First-principles data

| formula | space group | case | functional | remark | highest Γ-point phonon frequency [cm^-1] | experiment |
|---|---|---|---|---|---|---|
| anti-ReO3 tricopper nitride | - | -1.2% uniaxial strain along [001] | PET-MAD-S 1.6 (machine-learned potential) | without LO-TO splitting | 728 | Cu3N (cubic anti-ReO3, Pm-3m): highest zone-centre phonon 629.1 cm⁻¹ (film, FTIR reflectivity and transmissivity) |
| InTaO₃ | R32 | - | PBE | without LO-TO splitting | 781 | - |
| Ag₂CdTiO₄ | P3̄m1 | - | MACE-MPA-0 (machine-learned potential) | without LO-TO splitting | 550 | - |
| Au3Cu | Pm-3m | -1% uniaxial strain along [001] | EAM (force field) | without LO-TO splitting | 157 | - |
| hexagonal nickel monotelluride | - | - | PBEsol | without LO-TO splitting | 216 | - |
| TaCrCN | R3m | - | SevenNet-l3i5 (machine-learned potential) | without LO-TO splitting | 744 | - |
| RuNiAl₂ | P4/mmm | +3% shear strain between [100] and [001] | MACE-MPA-0 (machine-learned potential) | without LO-TO splitting | 377 | - |
| MnFeCo₃Ni₃ | R3̄m | - | MEAM (force field) | without LO-TO splitting | 306 | - |
| Ge₂Al₂S₅ | P3̄m1 | - | LDA | without LO-TO splitting | 425 | - |
| β-trigermanium tetranitride | P6₃/m | -0.75% biaxial strain in the (0001) plane | PBEsol | without LO-TO splitting | 902 | unstrained Ge3N4 (Fd-3m): highest zone-centre phonon 856 cm⁻¹ (powder, Raman spectroscopy) |
| ScPS₄ (scandium thiophosphate) | I4̄ | - | PET-OMAD-S (machine-learned potential) | doubtful: it relaxed to a cell whose proportions differ from the given one's by over 8%; without LO-TO splitting | 537 | - |
| H₂ZnO₂ | - | sheet | PET-OMat-S (machine-learned potential) | without LO-TO splitting | 3787 | - |
| Pb₄SnSe₅ | I4/mmm | - | GFN1-xTB (tight binding) | without LO-TO splitting | 185 | Pb0.8Sn0.2Se (alloy, Fm-3m): highest zone-centre phonon 49 cm⁻¹ (film, 300 K, infrared reflectance) |
| La₂LuScO₆ | P6̄m2 | - | SevenNet-l3i5 (machine-learned potential) | without LO-TO splitting | 594 | - |
| TaTi₃C₄ | Pm3̄m | - | PBE | without LO-TO splitting | 633 | - |
| LiIn | Fd3̄m | - | PBEsol | without LO-TO splitting | 285 | - |